Q: What does r2SCAN+rVV10 give for SrAlAs (strontium aluminum arsenide) in Pnma?
A: The shear modulus is 34.8 GPa, the Young's modulus is 85.4 GPa, the Poisson ratio is 0.23, the density is 4.04 g/cm³, the hydrostatic bulk modulus is 51.9 GPa and the universal anisotropy index is 0.08.

Task: estimate the r²SCAN result for astrakhanite (Na₂Mg(SO₄)₂·4H₂O).
Answer: shear modulus 22.7 GPa, Young's modulus 56.8 GPa, Poisson ratio 0.25, density 2.27 g/cm³, hydrostatic bulk modulus 37.5 GPa and universal anisotropy index 0.31
In experiments on it, the density is 2.25 g/cm³ (bloedite) and the bulk modulus is 36 GPa (by x-ray diffraction under pressure, on a single crystal).

Task: estimate the r²SCAN result for Zr₄VNi₄P₄ (zirconium vanadium nickel phosphide) in I4/m.
Answer: shear modulus 101 GPa, Young's modulus 258 GPa, Poisson ratio 0.27, density 6.98 g/cm³, hydrostatic bulk modulus 187 GPa and universal anisotropy index 0.12

Q: What does r²SCAN give for B2 Ba1 O6 Y1 in R-3?
A: The shear modulus is 27.4 GPa, the Young's modulus is 73.4 GPa, the Poisson ratio is 0.34, the density is 3.98 g/cm³, the hydrostatic bulk modulus is 71.5 GPa and the universal anisotropy index is 2.0.

Task: estimate the r²SCAN result for La2YMg5 in I4/mmm.
Answer: shear modulus 18.1 GPa, Young's modulus 46.7 GPa, Poisson ratio 0.29, density 3.62 g/cm³, hydrostatic bulk modulus 36.3 GPa and universal anisotropy index 4.3

Task: estimate the r²SCAN result for Ti₅FeRu₄ intermetallic in P4/mmm.
Answer: shear modulus 111 GPa, Young's modulus 283 GPa, Poisson ratio 0.28, density 8.20 g/cm³, hydrostatic bulk modulus 212 GPa and universal anisotropy index 0.43

Q: What does r²SCAN give for NiAuSe₄ (nickel gold selenide) in P2/m?
A: The shear modulus is 27.8 GPa, the Young's modulus is 68.4 GPa, the Poisson ratio is 0.23, the density is 7.34 g/cm³, the hydrostatic bulk modulus is 38.8 GPa and the universal anisotropy index is 1.3.

Task: estimate the r²SCAN result for IrPTe in Pbca.
Answer: shear modulus 101 GPa, Young's modulus 250 GPa, Poisson ratio 0.24, density 10.2 g/cm³, hydrostatic bulk modulus 158 GPa and universal anisotropy index 0.25

Task: estimate the r2SCAN+rVV10 result for S1 Te2 Y6 in C2/m.
Answer: shear modulus 36.0 GPa, Young's modulus 91.0 GPa, Poisson ratio 0.26, density 5.57 g/cm³, hydrostatic bulk modulus 63.7 GPa and universal anisotropy index 1.1

Q: What does r²SCAN give for ScZrTi intermetallic in P-3m1?
A: The shear modulus is 40.8 GPa, the Young's modulus is 105 GPa, the Poisson ratio is 0.29, the density is 4.68 g/cm³, the hydrostatic bulk modulus is 82.5 GPa and the universal anisotropy index is 0.07.

Q: What does r²SCAN give for LiSr₂CoN₂ (lithium strontium cobalt nitride) in P4₂/mnm?
A: The shear modulus is 34.1 GPa, the Young's modulus is 88.0 GPa, the Poisson ratio is 0.29, the density is 4.21 g/cm³, the hydrostatic bulk modulus is 69.8 GPa and the universal anisotropy index is 0.43.

Q: What does r²SCAN give for Ba₅Ga₂Al₃Sn intermetallic in P-6m2?
A: The shear modulus is 22.6 GPa, the Young's modulus is 55.4 GPa, the Poisson ratio is 0.23, the density is 4.90 g/cm³, the hydrostatic bulk modulus is 33.8 GPa and the universal anisotropy index is 0.00.